{"formula": "Ce3Ni2B2N3", "sg": "I4/mmm, No. 139", "xc": "r2SCAN meta-GGA", "average volume per atom [Å3/atom]": 12.9, "experiment": "volume 13.01 Å³/atom (diffraction)"}
{"formula": "MnGaF5", "sg": "C2/c, No. 15", "xc": "r²SCAN+U+rVV10", "average volume per atom [Å3/atom]": 12.6}
{"formula": "CeCo9Si4", "sg": "I4/mcm", "xc": "DFT (PBEsol)", "average volume per atom [Å3/atom]": 11.7}
{"formula": "CsBaBr2Cl", "sg": "Pnma, No. 62", "case": "spin-unpolarized", "xc": "DFT (PBE)", "average volume per atom [Å3/atom]": 44.5}
{"formula": "RbMnO2", "sg": "I-42d, No. 122", "xc": "DFT (PBE)", "average volume per atom [Å3/atom]": 17.0}
{"formula": "Cs2MnO3", "sg": "C2/c, No. 15", "xc": "r²SCAN+U", "average volume per atom [Å3/atom]": 19.8}
{"formula": "Y2Rh3Ir3B", "sg": "R3m, No. 160", "xc": "r2SCAN meta-GGA", "average volume per atom [Å3/atom]": 15.2}
{"formula": "Li6MnFe8O16", "sg": "P1, No. 1", "xc": "r2SCAN meta-GGA", "average volume per atom [Å3/atom]": 11.6}
{"formula": "PdZn2", "sg": "Pnma, No. 62", "xc": "r2SCAN meta-GGA", "average volume per atom [Å3/atom]": 14.0}
{"formula": "Ir2Se2IBr", "sg": "Pmc2_1, No. 26", "xc": "r2SCAN meta-GGA", "average volume per atom [Å3/atom]": 25.4}
{"formula": "ScCrF5", "sg": "C2/c, No. 15", "xc": "r²SCAN+U", "average volume per atom [Å3/atom]": 13.6}
{"formula": "RhSb3", "sg": "Im-3", "xc": "r2SCAN meta-GGA", "average volume per atom [Å3/atom]": 25.2, "experiment": "volume 24.59 Å³/atom (diffraction)"}
{"formula": "CuMn2F6", "sg": "P2", "xc": "r²SCAN+U", "average volume per atom [Å3/atom]": 12.3}
{"formula": "TiCuGe", "sg": "Pnma", "xc": "r2SCAN meta-GGA", "average volume per atom [Å3/atom]": 14.4}
{"formula": "antifluorite sodium oxide", "xc": "DFT (PBE)", "average volume per atom [Å3/atom]": 14.6, "experiment": "volume 14.25 Å³/atom (diffraction)"}
{"formula": "ordered K0.5Li0.5F", "sg": "P4_12_12, No. 92", "xc": "r2SCAN meta-GGA", "average volume per atom [Å3/atom]": 14.2}
{"formula": "UPdGa", "sg": "P-62m, No. 189", "xc": "DFT (PBE)", "average volume per atom [Å3/atom]": 19.5}
{"formula": "La3Cu2S2", "sg": "R-3m, No. 166", "xc": "r2SCAN meta-GGA", "average volume per atom [Å3/atom]": 23.8}
{"formula": "MnCuZn", "sg": "I4mm, No. 107", "xc": "DFT (PBE)", "average volume per atom [Å3/atom]": 13.2}
{"formula": "Rb2KFeF6", "sg": "P2_1/c, No. 14", "xc": "r²SCAN+U", "average volume per atom [Å3/atom]": 17.4, "experiment": "Rb2KFeF6 (Fm-3m): volume 17.44 Å³/atom (293 K, diffraction)"}
{"formula": "BaPdPb3", "sg": "I4mm, No. 107", "xc": "r2SCAN meta-GGA", "average volume per atom [Å3/atom]": 30.1}
{"formula": "La2MnNbO6", "sg": "P21/c", "xc": "r²SCAN+U", "average volume per atom [Å3/atom]": 13.3}
{"formula": "potassium aluminum sulfate", "sg": "P-3, No. 147", "xc": "r²SCAN+rVV10", "average volume per atom [Å3/atom]": 12.4, "experiment": "KAl(SO4)2 (P321): volume 12.72 Å³/atom (diffraction)"}
{"formula": "Na3Ru2O6", "sg": "Cm", "xc": "r2SCAN meta-GGA", "average volume per atom [Å3/atom]": 12.5}